Computed values

Formula & Symmetry & System & Method & Remark & Calculated E$_{gap}$ [eV] & experimental value \\
\hline
CaC2-type strontium carbide & - & under biaxial strain of +1% in the (100) plane, other dimensions fixed & DFT (LDA) & - & 1.33 & - \\
GeSi$_2$ & I-4m2 & biaxially strained by -1% in the (001) plane & GFN1-xTB (tight binding) & - & 0.28 & - \\
BaO$_3$PbSn & Cc & - & DD-RSH-CAM & - & 2.67 & - \\
ordered CsSbS$_{0.5}$Te$_{1.5}$ & P1 & - & hybrid DFT (HSE06) & - & 1.88 & - \\
AgBrCl$_3$Ga & P1 & - & hybrid DFT (HSE06) & - & 4.58 & - \\
CrFeMn$_2$Sc$_2$ & C2/m & - & vdW-DF-cx & doubtful & 0.00 & - \\
YHfZn4 & P4/mmm & - & DFT (r2SCAN) & - & 0.00 & - \\
CaIn2PbBr6 & R3 & -3% uniaxial strain along [0001] & DFT-PBEsol & - & 2.74 & - \\
ordered MgZr$_{0.5}$Ti$_{0.5}$O$_3$ & C2/m & - & r2SCAN0 & - & 4.94 & - \\
InAuSn & I4/mmm & - & hybrid DFT (HSE06) & - & 0.00 & - \\
ordered Cd$_{0.25}$Zn$_{0.75}$Se$_{0.25}$Te$_{0.75}$ & Amm2 & - & GW (G0W0@r2SCAN) & - & 1.92 & - \\
Sc4La3BiO12 & P1 & +1% biaxial strain in the (001) plane & mBEEF & - & 3.85 & - \\
BiSSb$_3$Te$_5$ & Pm & - & rVV10 & doubtful: the gap is so narrow that the bands may be crossed or inverted & 0.08 & - \\
SrB2PtO6 & R-3 & at 6 GPa & DFT-PBEsol & - & 2.37 & - \\
HfNTi & Cmmm & - & PBEsol+DMFT & - & 0.00 & - \\
BaCCsFO$_3$ & P-6m2 & lattice parameters set to CsSrCO$_3$F values & vdW-DF2 & - & 4.00 & - \\
Hg$_3$S$_4$Sn & P-43m & - & DFT (LDA) & - & 0.46 & - \\
ordered Zr$_{0.5}$Ti$_{0.5}$O$_2$ & C2 & - & evGW0@PBEsol & - & 4.97 & Zr0.5Ti0.5O2 (alloy, Pbcn): band gap 3.65 eV (diffuse reflectance at room temperature) \\
ordered Ge$_{1.5}$Sn$_{1.5}$C & R3m & - & BEEF-vdW & - & 0.00 & - \\
ordered In$_{0.5}$AlGa$_{0.5}$PBi & Amm2 & - & hybrid DFT (HSE06) & - & 0.00 & - \\
InGa3PSbAs2 & Pmm2 & - & HISS & - & 1.33 & - \\
AgCuGeS$_2$Te & Cm & biaxially strained by +3% in the (010) plane & r2SCANh & - & 1.06 & - \\
Y3InS & Pm-3m & - & optB86b-vdW & - & 0.00 & - \\
Al$_6$GaP$_7$ & I-4m2 & - & DFT (r2SCAN) & - & 1.90 & - \\
InPt$_5$ & P-62m & biaxially strained by +0.8% in the (0001) plane & hybrid DFT (HSE06) & - & 0.00 & - \\
CoSc$_4$ & I4/m & - & DFT (r2SCAN) & - & 0.00 & - \\
AgCuSc & I4mm & - & HISS & - & 0.00 & - \\
CaIr$_2$Zr & P4/mmm & - & r2SCAN+SOC & - & 0.00 & - \\
MgTa$_2$O$_6$ (magnesium tantalate) & C2/m & - & WC & - & 4.41 & MgTa2O6 (P42/mnm): band gap 4.28 eV (absorption edge in optical transmission) \\
MgS$_3$Zn$_2$ & Imm2 & lattice parameters set to MgZn$_2$Se$_3$ values & AM05 & - & 1.89 & - \\
ordered GaBr$_{0.25}$Cl$_{0.75}$ & Cm & - & r2SCAN+D3(BJ) & doubtful: it relaxed to a cell whose proportions differ from the given one's by over 8% & 0.89 & - \\
InAl4P4As & R3m & +2% uniaxial strain along [1-100] & AM05 & - & 1.13 & - \\